First-principles data

tetragonal UCu2Si2 (P4/nmm) by r2SCAN meta-GGA -> net spin moment 0.5 μB per atom; vs experiment: UCu2Si2 (I4/mmm): saturation moment per atom = 0.35 μB (single crystal, 2 K, magnetisation)
CeCoNiSb2 (P4/nmm), on the lattice of CeCoNiAs2 by r2SCAN meta-GGA -> DOS within ~0.2 eV of EF 0.532 states/eV per atom
orthorhombic Ni5Ge (Cmmm) by r2SCAN meta-GGA -> theoretical energy band gap 0.0 eV
cubic InS (Fm-3m), at a pressure of 1.5 GPa by DFT (PBEsol) -> mean atomic volume 21 Å^3/atom; vs experiment: InS (Pnnm) at ambient pressure: volume = 23.29 Å³/atom (diffraction)
monoclinic Sc4Ni6SnGe3 (Pm), at a pressure of 4.5 GPa by DFT (PBEsol) -> mean atomic volume 14 Å^3/atom
calcite-type InBO3, [1-100] axis strained uniaxially by +2% by DFT (PBEsol) -> mean atomic volume 11 Å^3/atom; vs experiment: unstrained InBO3 (R-3c): volume = 10.36 Å³/atom (296 K, diffraction)
rhombohedral HfTiMoS6 (R3) by DFT-LDA (remark: doubtful) -> enthalpy of formation -1.3 eV per atom
triclinic Ti9O17 (P-1), biaxially strained by +2% in the (010) plane by WC -> DOS within ~0.4 eV of EF 0.535 states/eV per atom
tetragonal CaPtPdGe2 (I-4m2), cell parameters taken from CaCoPdGe2 by r2SCAN meta-GGA -> mean nearest-neighbor separation 2.594 Å, mean Pt-site bond distance (CN = 4) 2.469 Å
orthorhombic Li2SiO3 (Cmc21), [010] axis strained uniaxially by +3.6% by rigid-ion Morse (force field) -> mean atomic volume 10 Å^3/atom; vs experiment: unstrained Li2SiO3 (Cmc21): volume = 9.84 Å³/atom (diffraction)
rhombohedral Mo3Rh2Cu3 (R32) by r2SCAN meta-GGA -> a-axis length 7.184 Å, unit-cell parameter c 7.447 Å, density 10.24 g/cm^3, mean nearest-neighbor separation 2.520 Å
cubic LiCoC4O4 (P-43m), at a pressure of 8 GPa by HSE06 hybrid DFT -> theoretical min. direct gap 5.633 eV
GeIBr2 (C2/m) by r2SCAN+D3(BJ) -> theoretical min. direct gap 2.593 eV
tetragonal SrCrO2 (P4/mmm), biaxially strained by -1% in the (100) plane by SevenNet-l3i5 (machine-learned potential) -> mean atomic volume 14 Å^3/atom
tetragonal NbAg (P4/nmm) by SCAN -> DOS within ~0.2 eV of EF 0.724 states/eV per atom, mean magnitude of the group velocity on the Fermi surface 4.205 10⁵ m/s
BrI (Cmcm), -2% biaxial strain in the (001) plane by rev-vdW-DF2 (remark: doubtful: it relaxed to a cell whose proportions differ from the given one's by over 8%) -> me* 0.84 m_e
tetragonal PbHg4S5 (I4/mmm) by N12 -> DOS within ~0.2 eV of EF 0.269 states/eV per atom
rhombohedral NaClF6 (R-3) by MVS (remark: doubtful) -> me* 1.98 m_e
cubic ordered Nb3In0.5Ga0.5 (Pm-3) by optB88-vdW -> theoretical energy band gap 0.0 eV
tetragonal InAl4N2As3 (I-4m2) by r2SCAN meta-GGA -> Debye temperature from elastic wave velocities 409.1 K
trigonal TiTaNbMo6 (P312), +1.5% biaxial (0001) strain at constant perpendicular cell length by r2SCAN meta-GGA -> DOS within ~0.2 eV of EF 0.717 states/eV per atom, strain energy Es 10.69 meV atom⁻¹, average in-plane normal stress (+ tensile, − compressive) 7.297 GPa
tetragonal Cu9In2Ge (P4/mmm), biaxially strained by -1% in the (110) plane by HSE06 hybrid DFT -> DOS within ~0.4 eV of EF 0.253 states/eV per atom, strain energy Es 1.720 meV atom⁻¹, average in-plane normal stress (+ tensile, − compressive) -2.037 GPa
triclinic LaNa2BiS4 (P-1), [001] axis strained uniaxially by -1% by r2SCAN meta-GGA -> distance from Na to its farthest first-shell neighbor 3.021 Å, mean transverse strain ε_trans 0.228 %
monoclinic Ti3Co7 (C2/m), at a pressure of 5 GPa by MEAM (force field) -> mean atomic volume 12 Å^3/atom
tetragonal Mn2PtPdNi2 (P4/mmm) by DFT-LDA -> net spin moment 1.3 μB per atom
triclinic C26H34N4 (P-1) by HSE06+D3 -> mean atomic volume 8 Å^3/atom; vs experiment: volume = 8.30 Å³/atom (173 K, diffraction)
cubic UFe4Al (F-43m) by DFT (PBEsol) (remark: doubtful) -> mean atomic volume 13 Å^3/atom
orthorhombic HfSnS2Te2 (Imma), biaxially strained by -2.4% in the (001) plane by r2SCAN meta-GGA -> DOS within ~0.4 eV of EF 0.266 states/eV per atom, strain energy Es 6.130 meV atom⁻¹, average in-plane normal stress (+ tensile, − compressive) -1.483 GPa
tetragonal Rb2GeClBr5 (I4mm) by HSE06 hybrid DFT -> theoretical min. direct gap 2.129 eV
tetragonal Ba4Zr3O10 (I4/mmm) by rigid-ion Morse (force field) -> mean atomic volume 16 Å^3/atom
CrZn (Pm-3m) by r2SCAN-L -> theoretical energy band gap 0.0 eV
triclinic BaSrAu2O8 (P1) by GW (G0W0 from r2SCAN) -> theoretical energy band gap 2.1 eV